When GaSb (space group P4/mmm) is calculated with PBE, the lattice constant a is 4.091 Å, the lattice parameter c is 9.039 Å, the density is 6.304 g/cc, the mean distance to the closest neighbouring atom is 2.879 Å and the shortest interatomic contact is 2.859 Å. When GaSb (F-43m) is measured, the density is 5.61 g/cm³ (300 K). We ran PBE on tetragonal lanthanum dicarbide (space group I4/mmm) and found that its lattice constant a is 3.948 Å, its lattice parameter c is 6.574 Å, its density is 5.282 g/cc, its mean distance to the closest neighbouring atom is 1.743 Å and its shortest interatomic contact is 1.295 Å. As measured, it has a = 3.934, c = 6.572 Å (CaC2 type, 297 K, neutron diffraction) and a density of 5290 kg/m³, or 5.29 g/cm³ (CaC2 type). When a Se_Te center in moncheite (platinum ditelluride) (1 out of 18) is calculated with r2SCAN+D3(BJ), the lattice constant a is 4.021 Å, the lattice parameter c is 5.280 Å, the average bond length at the dopant site (3 nearest neighbors) is 2.598 Å and the volume change per atom is -0.764 %. When MgGe2O5 (space group Cmcm) is calculated with PBE, the lattice constant a is 3.662 Å, the b lattice parameter is 9.814 Å, the lattice parameter c is 9.834 Å, the density is 4.691 g/cc, the mean distance to the closest neighbouring atom is 1.886 Å and the mean interatomic distance between magnesium and its 6 nearest neighbouring atoms is 2.087 Å. When a 2D form of PbSe (lead selenide) is calculated with PBEsol, the lattice constant a is 4.332 Å, the mean distance to the closest neighbouring atom is 2.780 Å, the out-of-plane distance between the outermost atoms is 2.800 Å and the mean interatomic distance between selenium and its 5 nearest neighbouring atoms is 3.007 Å. We ran PBE on Ti2CN (space group P4/mmm) and found that its lattice constant a is 3.031 Å and its lattice parameter c is 4.288 Å. When 2H-indium arsenide is calculated with PBEsol, the lattice constant a is 4.298 Å, the lattice parameter c is 7.063 Å, the density is 5.578 g/cc, the mean distance to the closest neighbouring atom is 2.635 Å and the shortest interatomic contact is 2.635 Å. Measurements on InAs (P63mc) find a = 4.274 Å (wurtzite). Measurements on InAs (sphalerite, F-43m) find a density of 5.66 g/cm³. When HfNbSe4 (space group P2/m) is calculated with PBE+D3(BJ), the lattice constant a is 6.050 Å, the b lattice parameter is 3.553 Å, the lattice parameter c is 6.180 Å, the density is 7.341 g/cc, the mean distance to the closest neighbouring atom is 2.616 Å and the cell angle beta (conventional cell) is 90.07 degrees. When a Zn-for-B substitution (site 4 of 4) in AlB4N4P (space group R3m) (1 of 16 replaced) is calculated with PBE, the lattice constant a is 2.802 Å, the lattice parameter c is 35.90 Å, the mean dopant–nearest-neighbour distance is 1.827 Å and the volume change per atom is 1.437 %. We ran PBE on an O_N center (site 5 of 5) in trigonal Ga₄Al₂N₅P (space group P3m1) (doped with 20% oxygen) and found that its lattice constant a is 3.326 Å, its lattice parameter c is 16.27 Å, its average bond length at the dopant site (4 nearest neighbors) is 1.992 Å and its volume change per atom is 2.660 %. We ran PBEsol on Cd substituting for As in Ba3LaAs2 (space group C2/m) (1 in 10) and found that its lattice constant a is 6.854 Å, its b lattice parameter is 17.50 Å, its lattice parameter c is 4.691 Å, its average bond length at the dopant site (9 nearest neighbors) is 3.505 Å and its volume change per atom is 2.149 %. We ran PBE on a Cd_In center in orthorhombic InAl₂N₃ (space group Cmc2₁) (1 out of 6) and found that its lattice constant a is 9.872 Å, its b lattice parameter is 5.670 Å, its lattice parameter c is 5.232 Å, its average bond length at the dopant site (4 nearest neighbors) is 2.283 Å and its volume change per atom is 0.366 %. We ran PBE on a Ca_In center in a sheet of BiInSe₃ (at an equibiaxial in-plane strain of -0.8%, 1 of every 7 replaced) and found that its lattice constant a is 4.068 Å, its out-of-plane distance between the outermost atoms is 6.897 Å, its average bond length at the dopant site (6 nearest neighbors) is 2.951 Å and its relative change in area per atom is 0.000 %. We ran PBE on Zn substituting for In in InBi (space group P4/nmm) (1 in 16) and found that its lattice constant a is 4.935 Å, its lattice parameter c is 5.072 Å, its average bond length at the dopant site (8 nearest neighbors) is 3.243 Å and its volume change per atom is -1.030 %. When SnSi5Ge6 (space group Cm) is calculated with PBE, the lattice constant a is 13.37 Å, the b lattice parameter is 4.033 Å and the lattice parameter c is 11.42 Å. We ran PBE on trigonal MnZnTe₂ (space group P3̄m1) and found that its lattice constant a is 4.118 Å, its lattice parameter c is 6.621 Å, its density is 6.413 g/cc, its mean distance to the closest neighbouring atom is 2.893 Å and its shortest interatomic contact is 2.890 Å. We ran PBEsol on a Hf_Zr center in trigonal ordered Zr₀.₅Ti₀.₅N (space group P3m1) (1 out of 9) and found that its lattice constant a is 3.043 Å, its lattice parameter c is 5.252 Å, its average bond length at the dopant site (6 nearest neighbors) is 2.217 Å and its volume change per atom is -0.168 %. We ran PBE+D3(BJ) on orthorhombic ordered W₀.₅Mo₀.₅Se₂ (space group Pmma) and found that its lattice constant a is 12.76 Å, its b lattice parameter is 3.280 Å and its lattice parameter c is 5.682 Å. We ran r2SCAN on a 2D form of MoSeTe and found that its lattice constant a is 3.382 Å, its b lattice parameter is 6.136 Å and its out-of-plane distance between the outermost atoms is 3.902 Å. When a N_O center (1-fold site) in cubic Zn₄SnSiO₈ (space group F4̄3m) (1 out of 32) is calculated with r2SCAN, the lattice constant a is 8.413 Å, the mean dopant–nearest-neighbour distance is 1.780 Å and the volume change per atom is 0.060 %. We ran PBEsol on rhombohedral ScIn₃O₆ (space group R3) and found that its lattice constant a is 5.464 Å and its lattice parameter c is 14.50 Å. When a Hf_Ti center in rhombohedral Ti₂CO (space group R3̄m) (doped with 25% hafnium) is calculated with PBEsol, the lattice constant a is 3.069 Å, the lattice parameter c is 15.23 Å, the average bond length at the dopant site (6 nearest neighbors) is 2.233 Å and the volume change per atom is 5.744 %. When orthorhombic LiHS (lithium hydrosulfide) (space group Pmc2₁) is calculated with PBEsol, the lattice constant a is 6.110 Å, the b lattice parameter is 3.865 Å and the lattice parameter c is 7.725 Å. In experiments on it, a = 6.149, b = 3.938, c = 7.834 Å (diffraction, on the paper's own axes). We ran r2SCAN on hexagonal MgSc₇ (space group P6̄m2) and found that its lattice constant a is 6.589 Å and its lattice parameter c is 5.268 Å. We ran PBE on a F_O center (6-fold site) in hexagonal yttrium oxide (space group P3̄m1) ((0001)-oriented, in-plane biaxial strain of +1%, 1 of 18 sites doped) and found that its lattice constant a is 3.705 Å, its lattice parameter c is 5.842 Å, its average bond length at the dopant site (6 nearest neighbors) is 2.700 Å and its volume change per atom is 0.082 %. When tetragonal CsKClI (space group P4/mmm) is calculated with PBEsol, the lattice constant a is 5.140 Å, the lattice parameter c is 6.849 Å, the density is 3.069 g/cc, the mean distance to the closest neighbouring atom is 3.424 Å, the mean interatomic distance between potassium and its 6 nearest neighbouring atoms is 3.564 Å and the mean interatomic distance between cesium and its 6 nearest neighbouring atoms is 3.564 Å. When Re substituting for Nb in Li2NbBiO6 (space group R3) (1 in 4) is calculated with PBEsol, the lattice constant a is 5.367 Å, the lattice parameter c is 14.22 Å, the average bond length at the dopant site (6 nearest neighbors) is 1.914 Å and the volume change per atom is 1.427 %. We ran PBE on TiGaAl (space group I-4m2) and found that its lattice constant a is 3.951 Å and its lattice parameter c is 24.37 Å. We ran PBE+D3(BJ) on trigonal ordered GaTe₀.₁₂₅Se₀.₈₇₅ (space group P3m1) and found that its lattice constant a is 3.819 Å and its lattice parameter c is 32.02 Å. We ran PBE+D3(BJ) on monoclinic Ga₃SeS₂ (space group C2/m) and found that its lattice constant a is 19.00 Å, its b lattice parameter is 3.663 Å, its lattice parameter c is 8.068 Å, its density is 4.313 g/cc, its mean distance to the closest neighbouring atom is 2.368 Å and its cell angle beta (conventional cell) is 104.9 degrees. When a Pd_Ag center in Ag (silver) (doped with 6.25% palladium) is calculated with r2SCAN, the lattice constant a is 4.089 Å, the average bond length at the dopant site (12 nearest neighbors) is 2.876 Å and the volume change per atom is -1.034 %. We ran PBE on C54 TiSi2 (space group Fddd) (under -3% of biaxial strain in the (010) plane) and found that its lattice constant a is 4.663 Å, its b lattice parameter is 8.302 Å and its lattice parameter c is 8.315 Å. In the lab, TiSi2 (Fddd) shows a = 4.8, b = 8.27, c = 8.55 Å (quoted from Rosenkranz and Frommeyer, on the paper's own axes).